C4N5S3Cl3 (P21/m): theory against experiment

### Volume
| source | value | notes |
|---|---|---|
| r2SCAN+D4 | 17.05 Å³/atom | calculated |
| r2SCAN+rVV10 | 16.63 Å³/atom | calculated |
| expt. | 17.36 Å³/atom | 293 K, diffraction |